SCAN+rVV10 gives Ir4Bi4Se3S (space group R3) a volume per atom of 20 Å³/atom. GGA-PBEsol predicts that Hg1 Na1 Se1 (space group C2/m) has a volume per atom of 27 Å³/atom. PET-OMAD-S+D3(BJ) (machine-learned potential) predicts that ordered CuGa$_{0.5}$Al$_{0.5}$O$_{2}$ (space group P$\bar{6}$m2) has a bulk modulus B of 179 GPa. In experiments on MgTe (P63mc) at ambient pressure, the volume is 33.00 Å³/atom (diffraction). GGA-PBEsol gives rock salt MgTe (at 2 gigapascals) a volume per atom of 25 Å³/atom. r2SCAN+D3(BJ)-ATM+SOC gives Ca1 Cs1 P1 (space group P4/nmm) (at 2 gigapascals) a volume per atom of 32 Å³/atom. HLE17 gives BSb (space group F-43m) a theoretical electronic band gap of 1.3 eV. WC gives Ca3 O4 Ta1 (space group P2/c) (remark: doubtful: it includes the strain energy of another functional's geometry) a formation energy from the elements of -2.7 eV per atom. PET-OMat-S+D3(BJ) (machine-learned potential) predicts that In2 N3 Sc1 (space group P$\bar{3}$m1) (remark: without LO-TO splitting) has a highest optical phonon frequency at Γ of 575 cm^-1. r²SCAN predicts that As4 Co1 Zr2 (space group P$\bar{4}$m2) (remark: without LO-TO splitting) has a highest optical phonon frequency at Γ of 341 cm^-1. LDA (VWN) gives MnAu5 (space group P-62m) a magnetization M of 0.7 μ_B/atom. r²SCAN gives BaCu2Te2 (space group P-3m1) (on the lattice of SrCu2Te2) (remark: doubtful: two programs disagree under PBEsol) a theoretical electronic band gap of 0.8 eV. GGA-PBEsol predicts that ordered ThNBr$_{0.25}$Cl$_{0.75}$ (space group I4mm) has a lowest optical-branch frequency at the BZ center (negative for an imaginary mode) of 85.75 cm^-1, an average electronic part of the relative permittivity of 6.264, a n$_{∞}$ (orientational average) of 2.503 and a birefringence Δn (n$_{e}$ − n$_{o}$) of -0.174. GGA-PBEsol predicts that SrAu2AgZn2 (space group P-3m1) (remark: without LO-TO splitting) has a highest optical phonon frequency at Γ of 177 cm^-1. AM05 predicts that C1 Ga1 N1 W1 (space group P3m1) has a volume per atom of 12 Å³/atom. GGA-PBEsol predicts that Sn2PbSiO8 (space group C2/m) (on the lattice of Sn2GeSiO8) has a theoretical electronic band gap of 1.3 eV. GGA-PBEsol predicts that ordered Sc$_{0.375}$In$_{0.375}$Al$_{0.25}$N (space group P2/m) has a static relative permittivity of 49. LDA gives Cd1 Pd2 Pt1 (space group P4/mmm) a density of states N(E) averaged over approximately E$_{F}$ ± 0.2 eV of 0.855 states/eV per atom. PET-MAD-S 1.6 (machine-learned potential) predicts that Li1 S2 Y1 (space group P4/mmm) has a volume per atom of 20 Å³/atom. r²SCAN gives ordered In$_{0.5}$Al$_{0.5}$As$_{0.75}$P$_{0.25}$ (space group R3m) a ρ of 4.490 g/cm³, an average nearest-neighbor distance of 2.494 Å, a lattice parameter a of 4.128 Å, a c-axis lattice parameter of 40.54 Å and an average P-site bond length (4 nearest neighbors) of 2.543 Å. MACE-MPA-0 (machine-learned potential) predicts that TaZrCN (space group P63mc) (remark: without LO-TO splitting) has a highest optical phonon frequency at Γ of 534 cm^-1. MACE-MPA-0 (machine-learned potential) gives Cr2 Mn1 Zr1 (space group F$\bar{4}$3m) a Voigt–Reuss–Hill shear modulus of 41.59 GPa, an aggregate Young's modulus Y (VRH) of 113.0 GPa, an elastic modulus C$_{11}$ of 246.9 GPa, an elastic modulus C$_{12}$ of 75.84 GPa, an elastic modulus C$_{44}$ of 24.49 GPa and a ν$_{H}$ of 0.358. GGA-PBEsol predicts that Pt5 W1 (space group P$\bar{6}$2m) (at 3 gigapascals) has a density of states N(E) averaged over approximately E$_{F}$ ± 0.2 eV of 1.068 states/eV per atom. TPSSh gives Cs1 In1 Se1 (space group C2/m) a theoretical smallest direct gap of 1.903 eV. MACE-MPA-0 (machine-learned potential) gives SiSn (space group Imm2) (-3% uniaxial strain along [001]) an energy relative to the unstrained structure of 3.336 meV atom⁻¹ and a uniaxial stress (tension positive) of -1.188 GPa.